rVV10 gives Na2H16SO12 in P-1 (+1.5% biaxial strain in the (001) plane) an average volume per atom of 8.7 A^3/atom. Experimentally, unstrained Na2H16SO12 (P-1) has a volume of 8.45 Å³/atom (293 K, diffraction).
PET-OMat-S (machine-learned potential) predicts that ScLuZr6 in P-6m2 has a heat of formation of 0.00 eV atom⁻¹.
DFT-r2SCAN gives Mg3SnSe2Te2 in R3m (+1.2% biaxial strain in the (11-20) plane) an average volume per atom of 25.4 A^3/atom.
mBEEF predicts that trigonal Cr₄TiSe₈ (chromium titanium selenide) in P3̄m1 has a total magnetic moment per atom of 0.88 μB/atom.
PBEsol+DMFT gives LaIrPd in Imma a maximum long-time d-shell magnetic moment in the paramagnetic phase of 0.019 Bohr magnetons, a maximum equal-time d-shell moment of 0.783 Bohr magnetons and a ratio of the quasiparticle effective mass to the band mass of 1.011.
DFT-HSE06 predicts that trigonal MgGeTeO₆ in P312 has a calculated lowest direct band-gap energy E_dir of 4.968 eV, an arithmetic mean of the Voigt and Reuss shear moduli of 77.92 GPa, a Young's modulus (Voigt–Reuss–Hill average) of 196.8 GPa, an elastic stiffness constant C11 of 336.5 GPa, an elastic stiffness constant C12 of 137.3 GPa and an elastic stiffness constant C13 of 56.46 GPa.
r2SCAN+rVV10 gives monoclinic NiSnSe₃ (nickel tin selenide) in C2/m a heat of formation of -0.29 eV atom⁻¹.
DFT-HSE06 gives tetragonal Ba₅Sb₂OTe in P4/mmm (on the lattice of Ba5Sb2OSe) a calculated lowest direct band-gap energy E_dir of 1.054 eV.
DFT-HSE06 gives orthorhombic Ga₃PAs₂ in Immm a heat of formation of -0.02 eV atom⁻¹.
PET-MAD-S 1.6 (machine-learned potential) predicts that orthorhombic Ti₃Mo intermetallic in Immm has a heat of formation of -0.10 eV atom⁻¹.
MACE-MPA-0 (machine-learned potential) gives trigonal PdNi₇Ge₄ (palladium nickel germanide) in P3̄m1 an average volume per atom of 12.3 A^3/atom.
r2SCAN+rVV10 gives Pt3S2Se2Te2 in P3m1 a DOS near EF (about ±0.2 eV) of 0.345 states/eV per atom.
MACE-MPA-0 (machine-learned potential) gives orthorhombic Mg₂Zn₅O₇ (magnesium zinc oxide) in Imm2 (Imm2 order with 48% unlike pairs) an average volume per atom of 12.3 A^3/atom.
DFT-HSE06 predicts that Au7Li in I4/mmm has a calculated energy gap of 0.00 eV.
DFT-PBEsol predicts that orthorhombic YTiPd₆ intermetallic in Pmm2 (on the lattice of YTiAu6) has a DOS near EF (about ±0.2 eV) of 0.549 states/eV per atom.
LDA (VWN) gives MnTe2 in P-3m1 a DOS near EF (about ±0.2 eV) of 0.706 states/eV per atom, a Fermi-surface average of vF of 3.727 10⁵ m/s, an electron spin polarization in an energy window around EF of 0.88 % and a maximum local spin moment of 3.214 Bohr magnetons. As measured, MnTe2 (cubic, Pa-3) has an ordered moment of 5 μB (for Mn, 4.2 K).
DFT-PBEsol gives hexagonal W₄GeC₂As in P6̄m2 a calculated energy gap of 0.00 eV.
MACE-MPA-0+D3(BJ) (machine-learned potential) gives triclinic C₁₂H₁₀Br₂ZnN₂O₄ in P1̄ a heat of formation of -0.49 eV atom⁻¹.
DFT-HSE06 gives Ta3Co4Ge2Si2 in Immm (on the lattice of Zr3Co4Ge2Si2) a DOS near EF (about ±0.4 eV) of 0.334 states/eV per atom.
PBEsol+SOC gives cubic TiCo intermetallic in Pm3̄m (-2.4% uniaxial strain along [111]) (remark: doubtful) a total magnetic moment per atom of 0.33 μB/atom.
mBJ gives orthorhombic ordered Mg₀.₂₅Cd₀.₂₅Zn₀.₂₅Hg₀.₂₅Te in Pmm2 (+1% uniaxial strain along [010]) an electron effective mass m* of 0.15 mₑ.
PBEsol+D3(BJ) gives orthorhombic PbCd₄Se₅ (lead cadmium selenide) in Imm2 a hole eff. mass (directional harmonic avg.) of 1.785 mₑ.
rMS-RPBEl gives YAg4Ga in Cmmm a DOS near EF (about ±0.2 eV) of 0.462 states/eV per atom.
DFT-r2SCAN predicts that orthorhombic Y₃GaSe₂ (yttrium gallium selenide) in Immm has a calculated energy gap of 0.00 eV.
SCAN+rVV10 predicts that Mg4IrPtAl2 in P-6m2 (-1% biaxial strain in the (0001) plane) has an average volume per atom of 16.9 A^3/atom.
WC predicts that K2NiF4-type Ba₂ZrO₄ (+2% uniaxial strain along [001]) has a lowest photon energy hν with α ≥ 10 μm⁻¹ of 4.143 eV, a reflectance R at λ = 589 nm of 14.87 %, an optical constant n at 589 nm of 2.255, an imaginary part of the refractive index at 589 nm of 0.000, an optical constant n at 193 nm of 2.154 and an imaginary part of the refractive index at 193 nm of 1.071.
AM05 gives orthorhombic SrSnS₂ (strontium tin sulfide) in Pmc2₁ a calculated energy gap of 0.21 eV.
r2SCAN+D3(BJ)-ATM predicts that monoclinic C₄H₉Cl₂F₃O₃PSeSb in P2₁/c has an average volume per atom of 14.1 A^3/atom.
AM05 predicts that Ba4HgPb2 in R-3m (remark: doubtful: it includes the strain energy of another functional's geometry) has a heat of formation of -0.55 eV atom⁻¹.
HSE06+D3(BJ) predicts that C4F4S3 in P-1 has an average volume per atom of 16.5 A^3/atom.
DFT-r2SCAN predicts that UNi2In in Fm-3m (+3.6% biaxial strain in the (001) plane, other dimensions held) has a DOS near EF (about ±0.2 eV) of 1.539 states/eV per atom, a Fermi-surface average of vF of 1.780 10⁵ m/s, a strain energy of 41.51 meV/atom and an average in-plane stress (σxx + σyy)/2 (tensile > 0) of 10.17 GPa.
HSE06+D3(BJ) gives monoclinic IrSnSe₄ (iridium tin selenide) in P2/m a heat of formation of -0.45 eV atom⁻¹.